Crystal  Symmetry  System  Theory  Remark  Highest phonon wavenumber at q = 0 (without LO–TO splitting) [1/cm]  measured
CaBi2O6  P-31m, no. 162  biaxially strained by +1% in the (0001) plane  MACE-MPA-0 (machine-learned potential)  without LO-TO splitting  560  -
SrSc2In3  P4/mmm, no. 123  -  PET-MAD-S 1.6 (machine-learned potential)  without LO-TO splitting  187  -
delta-AuSn  -  -  SOGGA  without LO-TO splitting  169  -
HfTiN  P4/nmm, no. 129  -  hybrid DFT (HSE06)  without LO-TO splitting  528  -
NiAs-type MgTe  P6_3/mmc, no. 194  under biaxial strain of +1.5% in the (0001) plane, other dimensions fixed  AM05  without LO-TO splitting  297  -
B3N2P  Imm2, no. 44  biaxially strained by -1% in the (100) plane  DFT-PBEsol  without LO-TO splitting  1020  -
Pb3MgSe2Te2  R3m, no. 160  biaxially strained by +2% in the (10-10) plane  SevenNet-0 (machine-learned potential)  without LO-TO splitting  203  -
ordered K2Se0.5Te0.5  P4/mmm, no. 123  -  DFT (r2SCAN)  without LO-TO splitting  147  -
rock-salt GaN  Fm-3m, no. 225  biaxially strained by +1.5% in the (110) plane  DFT-PBEsol  without LO-TO splitting  231  unstrained GaN (F-43m): highest zone-centre phonon = 552 cm⁻¹
GaScIn2N4  Cm, no. 8  biaxially strained by -1% in the (100) plane  hybrid DFT (HSE06)  without LO-TO splitting  647  -
Ga4PBiSb2  Pmm2  -  DFT-PBEsol  without LO-TO splitting  327  -
LuAgSSe  R-3m  +3% biaxial strain in the (11-20) plane, other dimensions held  DFT (r2SCAN)  without LO-TO splitting  282  -
Hf2TiN  Cmmm, no. 65  -  DFT-PBEsol  without LO-TO splitting  675  -
CN  Pnnm, no. 58  -  DFT (r2SCAN)  without LO-TO splitting  1351  CN (Pbca): highest zone-centre phonon = 2340 cm⁻¹ (20 K, Raman spectroscopy)
Mo2SiP  P4mm, no. 99  -  PET-OMat-S (machine-learned potential)  without LO-TO splitting  358  -
ordered ScAl0.5In0.5  Fm-3m, no. 225  -  AM05  without LO-TO splitting  256  -
LiIBr2  P6_3/mmc, no. 194  -  DFT-PBEsol  without LO-TO splitting  257  -
Ti4Ni4In2BiSb  I-4, no. 82  biaxially strained by -1% in the (001) plane  DFT (r2SCAN)  without LO-TO splitting  271  -
Zr2PbGeS6Se2  Cm, no. 8  -  rVV10  without LO-TO splitting  493  -
VMo5Ge2  P-4m2, no. 115  -  MACE-MPA-0 (machine-learned potential)  without LO-TO splitting  260  -
HfMo2N2  Immm  -  hybrid DFT (HSE06)  without LO-TO splitting  613  -
Al5BN6  P31m, no. 157  uniaxial strain ∥ [0001]: +3%  DFT (r2SCAN)  without LO-TO splitting  806  -
Mn  R-3m, no. 166  under biaxial strain of +2% in the (0001) plane, other dimensions fixed  PET-OMAD-S (machine-learned potential)  without LO-TO splitting  288  -
KNa2SbO4  I-42m  -  DFT-PBEsol  without LO-TO splitting  696  -